- Co2Ta9S6 [P-62m], (10-10) surface: BEEF-vdW, on RPBE's structures H adsorption energy (BEEF-vdW) -0.72 eV
- L10 NiPt [P4/mmm]: r2SCAN lowest energy change on exchanging the positions of two dissimilar atoms 0.58 eV
- defect chalcopyrite HgIn2Te4 [I-4]: G₀W₀@r²SCAN (with r²SCAN's spin-orbit coupling added) calculated E_g^dir (G0W0+SOC) 1.18 eV, calculated difference between the direct and fundamental band gaps (G0W0+SOC) 0.00 eV
- ScZr2Co (0 1 2) surface [Pnma], no spin: r2SCAN γ_surf 1.68 J/m2
- Ga2Te3 [Cc], (021) surface: r2SCAN γ_surf 0.36 J/m2
- Rb2PtTe2 [Immm], bands: hse06, direction: fastest, kelvin: 300, field: 100, length: 50: ensemble Monte Carlo (on r²SCAN's valleys corrected by HSE06) electron v_avg from x = 0 to 50 nm under an applied field of 100 kV/cm 0.53 10⁷ cm/s, Monte Carlo electron mobility along the field 66 cm2/V·s
- Ca8PbZn7O16 (1 0 0) surface [Cm]: r2SCAN γ_surf 0.71 J/m2
- chalcopyrite CdGeP2: DD-r²SCANH with spin-orbit coupling calculated VBM–CBM gap 1.77 eV [expt.: band gap = 1.72 eV (chalcopyrite, 298 K, direct)]
- zinc-blende BeSe: r2SCAN density 4.25 g/cm³, formation energy ΔE_cp relative to the most competing phases -939 meV/atom, E_coh 4.10 eV atom⁻¹ [expt.: density = 4.315 g/cm³ (sphalerite), cohesive energy = 725 kJ/mol (heats of formation)]
- AgAlSnS4 [P4322]: r2SCAN magnetization M 0.00 Bohr magnetons per atom
- V4Cr5 [I4/mmm]: PBEsol density 7.23 g/cm³, formation energy ΔE_cp relative to the most competing phases 26 meV/atom, total density of states (TDOS) at E_F 0.69 per eV per atom
- cubic BaMoO3: r2SCAN formation energy per atom -2.65 eV atom⁻¹ [expt.: formation enthalpy = -1227 kJ/mol (give or take 0.031, at 298 K, by bomb calorimetry and emf)]